Computed values

With r2SCAN shifted to the HSE06 gap, we obtain for Rb3K2IO6 (space group C2/m) a refractive index at 589 nm (at 4° from a) of 1.71, a refractive index at 589 nm (along b) of 1.72 and a refractive index at 589 nm (nearly perpendicular to the ab plane) of 1.73.
With r2SCAN shifted to the HSE06 gap, we obtain for hexagonal K3YSi2O7 (space group #194) a refractive index at 589 nm (across c) of 1.61 and a refractive index at 589 nm (along c) of 1.62.
With r2SCAN shifted to the HSE06 gap, we obtain for P4ON6 (space group Pnnm) a refractive index at 589 nm (along a) of 1.81, a refractive index at 589 nm (along b) of 1.79 and a refractive index at 589 nm (along c) of 1.90.
Calculations on monoclinic Rb3LiPu2O6 (space group #12) with r2SCAN shifted to the HSE06 gap yield a refractive index at 589 nm (nearly perpendicular to the ab plane) of 1.82, a refractive index at 589 nm (at 5° from a) of 2.07 and a refractive index at 589 nm (along b) of 2.08.
Calculations on trigonal Ac3Ga5SnO14 (space group #150) with r2SCAN shifted to the HSE06 gap yield a refractive index at 589 nm (across c) of 1.89 and a refractive index at 589 nm (along c) of 1.90.
With r2SCAN shifted to the HSE06 gap + SOC, we obtain for monoclinic NaTlZnCl4 (space group #11) a refractive index at 589 nm (along b) of 1.83, a refractive index at 589 nm (at 8° from a) of 1.85 and a refractive index at 589 nm (nearly perpendicular to the ab plane) of 1.91.
With r2SCAN+rVV10 shifted to the HSE06 gap, we obtain for monoclinic Na3PrY2Te6 (space group #12) a refractive index at 589 nm (perpendicular to the ab plane) of 2.75, a refractive index at 589 nm (along b) of 3.05 and a refractive index at 589 nm (along a) of 3.05.
Calculations on trigonal SrTiTeO6 (space group #163) with r2SCAN shifted to the HSE06 gap yield a refractive index at 589 nm (across c) of 1.98 and a refractive index at 589 nm (along c) of 1.86.
With r2SCAN+U shifted to the HSE06 gap, we obtain for AcCoSbO6 (space group C2) a refractive index at 589 nm (at 24° from c) of 2.16, a refractive index at 589 nm (at 25° from a) of 2.28 and a refractive index at 589 nm (along b) of 2.30.
Calculations on monoclinic NaNpN2 (space group #12) with r2SCAN shifted to the HSE06 gap yield a refractive index at 589 nm (at 32° from c) of 2.07, a refractive index at 589 nm (along b) of 2.41 and a refractive index at 589 nm (at 19° from a) of 2.84.
With r2SCAN shifted to the HSE06 gap, we obtain for monoclinic K2Zn3O4 (space group #15) a refractive index at 589 nm (along b) of 1.86, a refractive index at 589 nm (along a) of 1.86 and a refractive index at 589 nm (perpendicular to the ab plane) of 1.87.
Calculations on Ni2Si(P2O7)2 (space group C2/c) with r2SCAN+U shifted to the HSE06 gap yield a refractive index at 589 nm (at 26° from c) of 1.62, a refractive index at 589 nm (at 40° from a) of 1.64 and a refractive index at 589 nm (along b) of 1.65.
With r2SCAN shifted to the HSE06 gap, we obtain for orthorhombic Sc2(TeO3)3 (space group #62) a refractive index at 589 nm (along a) of 2.12, a refractive index at 589 nm (along b) of 2.19 and a refractive index at 589 nm (along c) of 2.23.
With r2SCAN shifted to the HSE06 gap, we obtain for tetragonal AgCu3Cl4 (space group #121) a refractive index at 589 nm (across c) of 2.13 and a refractive index at 589 nm (along c) of 2.12.
With r2SCAN+U+rVV10 shifted to the HSE06 gap, we obtain for rhombohedral SrAg2MnCl6 (space group #148) a refractive index at 589 nm (across c) of 1.83 and a refractive index at 589 nm (along c) of 1.81.
With r2SCAN+rVV10 shifted to the HSE06 gap, we obtain for rhombohedral CoPaTe2 (space group #160) a refractive index at 589 nm (across c) of 4.12 and a refractive index at 589 nm (along c) of 3.25.
With r2SCAN shifted to the HSE06 gap, we obtain for rhombohedral ZnIn2TiO6 (space group #146) a refractive index at 589 nm (across c) of 2.20 and a refractive index at 589 nm (along c) of 2.10.
With r2SCAN+rVV10 shifted to the HSE06 gap, we obtain for monoclinic Cs2Sc2PaSe6 (space group #12) a refractive index at 589 nm (nearly perpendicular to the ab plane) of 2.22, a refractive index at 589 nm (at 7° from a) of 2.42 and a refractive index at 589 nm (along b) of 2.44.
Calculations on monoclinic C10H8AuCl2N3O3 (space group #15) with r2SCAN+rVV10 shifted to the HSE06 gap yield a refractive index at 589 nm (at 29° from a) of 1.57, a refractive index at 589 nm (along b) of 2.13 and a refractive index at 589 nm (at 32° from c) of 2.19.
Calculations on rhombohedral Na3Cr3SnS8 (space group #166) with r2SCAN shifted to the HSE06 gap yield a refractive index at 589 nm (across c) of 3.10 and a refractive index at 589 nm (along c) of 2.56.
Calculations on triclinic BaRh2(P2O7)2 (space group #2) with r2SCAN shifted to the HSE06 gap yield a refractive index at 589 nm (at 18° from c) of 1.79, a refractive index at 589 nm (at 59° from a) of 1.83 and a refractive index at 589 nm (at 33° from b) of 1.87.
Calculations on orthorhombic PbErCuSe3 (space group #62) with r2SCAN shifted to the HSE06 gap yield a refractive index at 589 nm (along a) of 3.48, a refractive index at 589 nm (along b) of 3.67 and a refractive index at 589 nm (along c) of 3.47.
With r2SCAN shifted to the HSE06 gap, we obtain for trigonal FrPtIO6 (space group #149) a refractive index at 589 nm (across c) of 2.08 and a refractive index at 589 nm (along c) of 1.86.
Calculations on monoclinic NaGe(CO3)(PO4) (space group #11) with r2SCAN shifted to the HSE06 gap yield a refractive index at 589 nm (along b) of 1.54, a refractive index at 589 nm (at 9° from a) of 1.59 and a refractive index at 589 nm (nearly perpendicular to the ab plane) of 1.65.
With r2SCAN+rVV10 shifted to the HSE06 gap, we obtain for triclinic C13H11ClN2OPt (space group #2) a refractive index at 589 nm (at 22° from a) of 1.65, a refractive index at 589 nm (at 22° from c) of 2.32 and a refractive index at 589 nm (at 31° from b) of 3.55.
With r2SCAN+rVV10 shifted to the HSE06 gap, we obtain for orthorhombic Rb2MnS3 (space group #64) a refractive index at 589 nm (along a) of 2.66, a refractive index at 589 nm (along b) of 2.19 and a refractive index at 589 nm (along c) of 2.04.
With r2SCAN shifted to the HSE06 gap, we obtain for trigonal LaAlWO6 (space group #149) a refractive index at 589 nm (across c) of 2.09 and a refractive index at 589 nm (along c) of 2.08.
With r2SCAN shifted to the HSE06 gap, we obtain for monoclinic MgSnGeO5 (space group #15) a refractive index at 589 nm (nearly perpendicular to the bc plane) of 1.83, a refractive index at 589 nm (at 8° from c) of 1.84 and a refractive index at 589 nm (along b) of 1.84.
With r2SCAN+rVV10 shifted to the HSE06 gap, we obtain for monoclinic Cd(NH3)2Cl2 (space group #12) a refractive index at 589 nm (at 17° from a) of 1.68, a refractive index at 589 nm (along b) of 1.72 and a refractive index at 589 nm (at 17° from c) of 1.74. Experimentally, Cd(NH3)2Cl2 (Cmm2) has a refractive index of 1.705 (at 589 nm, greatest principal value, grain immersion in white light).
Calculations on triclinic C9H13N5S2 (space group #2) with r2SCAN+rVV10 shifted to the HSE06 gap yield a refractive index at 589 nm (at 44° from c) of 1.62, a refractive index at 589 nm (nearly perpendicular to the ac plane) of 2.06 and a refractive index at 589 nm (at 28° from a) of 2.19.
With r2SCAN shifted to the HSE06 gap + SOC, we obtain for hexagonal FrAs4O6At (space group #191) a refractive index at 589 nm (across c) of 2.32 and a refractive index at 589 nm (along c) of 2.11.
With r2SCAN shifted to the HSE06 gap, we obtain for KLiMnS2 (space group I-4m2) a refractive index at 589 nm (across c) of 2.15 and a refractive index at 589 nm (along c) of 2.01.